Task: estimate the HSE06 result for Al3Si2As3 (space group Pmn21).
Answer: calculated least direct gap 1.71 eV

Task: estimate the r2SCAN+U result for TiO2 (space group I4/mmm).
Answer: energy of formation -3.25 eV/atom
In the lab, TiO2 (phase not stated) shows a formation enthalpy of -939.7 kJ/mol (298.15 K).

Task: estimate the r2SCAN result for NaY2OF5 (space group I-4m2, no. 119).
Answer: net moment 0.00 μB/atom

Q: What does r2SCAN give for La2AgAlB9 (space group I4/mmm, no. 139) (element: Al)?
A: The surface energy of the lowest termination of the easiest face is 0.94 J/m², the work function of the lowest termination of the easiest face is 2.43 eV and the share of Al in the easiest face as seen from above is 11 %.

Q: What does r2SCAN give for Ni9Si (space group Cmmm) (elements: metals)?
A: The energy of the cheapest swap of two unlike atoms is 0.16 eV.

Q: What does r2SCAN give for a (100)-oriented surface of epsilon-Fe5Al8?
A: The work function is 4.06 eV.

Task: estimate the HSE06 result for InAlO3 (space group C2/m, no. 12).
Answer: energy of formation -2.36 eV/atom

Q: What does r2SCAN+U give for Cr3Sb5O16 (space group Cc)?
A: The density is 6.23 g/cm³ and the energy above competing phases is 17 meV/atom.

Q: What does r2SCAN give for Na2ThMoO6 (space group Cmc21, no. 36)?
A: The net moment is 0.00 μB/atom.

Task: estimate the r2SCAN+rVV10 result for interstitial H in BeSiP2 (space group I-42d).
Answer: volume that one added H atom takes up 4.8 Å³ and change of the cell's net moment with one H atom added 0.00 μB

Task: estimate the r2SCAN result for Co3Ge4 (space group C2/m, no. 12).
Answer: net moment 0.00 μB/atom

Task: estimate the r2SCAN+rVV10 result for Bi2MgO4 (space group P21/c, no. 14).
Answer: density 7.82 g/cm³ and cohesive energy 4.42 eV/atom

Task: estimate the HSE06 result for ZnSiP2 (space group Pna21).
Answer: calculated band gap 2.22 eV
In experiments on ZnSiP2 (chalcopyrite, I-42d), the band gap is 2.1 eV (earlier experiments on single crystals).

Task: estimate the RPBE result for a (100)-oriented surface of rock-salt YSe (space group Fm-3m, no. 225).
Answer: adsorption energy of whole N2 in RPBE -0.19 eV

Task: estimate the r2SCAN+rVV10 result for Ti3C2Bi (space group P63/mmc, no. 194).
Answer: density 7.55 g/cm³, energy above competing phases 44 meV/atom, cohesive energy 6.21 eV/atom and states at Fermi level 0.48 per eV per atom

Task: estimate the r2SCAN+rVV10 result for WSi2N4 (space group R3m, no. 160).
Answer: shear modulus 90 GPa and Young's modulus 221 GPa